We ran r2SCAN meta-GGA on EuTcO3 (space group I4/mcm) and found that its average volume per atom is 12 Å³ per atom.
We ran GGA-PBE on LuFe3B2 (space group P6/mmm) and found that its average volume per atom is 11 Å³ per atom.
We ran r2SCAN+rVV10 on CrVO4-type vanadium(III) phosphate (space group Cmcm) and found that its average volume per atom is 11 Å³ per atom. As measured, it has a volume of 10.65 Å³/atom (diffraction).
When iodine (space group Cmcm) is calculated with rev-vdW-DF2, the average volume per atom is 41 Å³ per atom. As measured, I (Cmce) has a volume of 41.15 Å³/atom (100 K, diffraction).
When GdRh6InB2 (space group Fm-3m) is calculated with r2SCAN meta-GGA, the average volume per atom is 14 Å³ per atom.
We ran r2SCAN+rVV10 on Rb2Mn3S4 (space group P1) and found that its average volume per atom is 24 Å³ per atom.
When PdRh2TiTe6 (space group P-31c) is calculated with r2SCAN meta-GGA, the average volume per atom is 24 Å³ per atom.
We ran r2SCAN meta-GGA on Ba2Be4Al2O9 (space group P3) and found that its average volume per atom is 11 Å³ per atom.
We ran r2SCAN+rVV10 on Au3SBr (space group Pmma) and found that its average volume per atom is 25 Å³ per atom.
We ran r2SCAN meta-GGA on Hf2TeO6 (space group Aea2) and found that its average volume per atom is 12 Å³ per atom.
When BaSr2WO6 (space group R3) is calculated with PBE0, the average volume per atom is 15 Å³ per atom.
We ran HSE06+D3 on YTiO2N (space group P2_12_12_1) and found that its average volume per atom is 11 Å³ per atom.
When NdTeCl (space group P4/nmm) is calculated with GGA-PBE, the average volume per atom is 28 Å³ per atom.
We ran GGA-PBE on LiYMgNiAl2 (space group Cmcm) and found that its average volume per atom is 19 Å³ per atom.
When ScCo4P2 (space group P4_2/mnm) is calculated with GGA-PBEsol, the average volume per atom is 12 Å³ per atom.
When CuGaSi2P4 (space group I-42m) is calculated with HSE06+D3, the average volume per atom is 18 Å³ per atom.
We ran vdW-DF-cx on K2ThI6 (space group P-31m) and found that its average volume per atom is 49 Å³ per atom.
When NaCoF4 (space group Fdd2) is calculated with r2SCAN+U, the average volume per atom is 12 Å³ per atom.
We ran r2SCAN meta-GGA on CuMnCl4 (space group I-4) and found that its average volume per atom is 27 Å³ per atom.
When LiCuRuF6 (space group C2) is calculated with r2SCAN+rVV10, the average volume per atom is 11 Å³ per atom.
We ran r2SCAN meta-GGA on lithium perrhenate (space group I4_1/a) and found that its average volume per atom is 13 Å³ per atom. As measured, LiReO4 (P-1) has a volume of 14.47 Å³/atom (diffraction).
When PrIrGe (space group Pnma) is calculated with GGA-PBE, the average volume per atom is 21 Å³ per atom.
When HgCd2F6 (space group I4/mmm) is calculated with r2SCAN meta-GGA, the average volume per atom is 13 Å³ per atom.
When Sr2Pt11Au6 (space group R-3m) is calculated with r2SCAN meta-GGA, the average volume per atom is 18 Å³ per atom.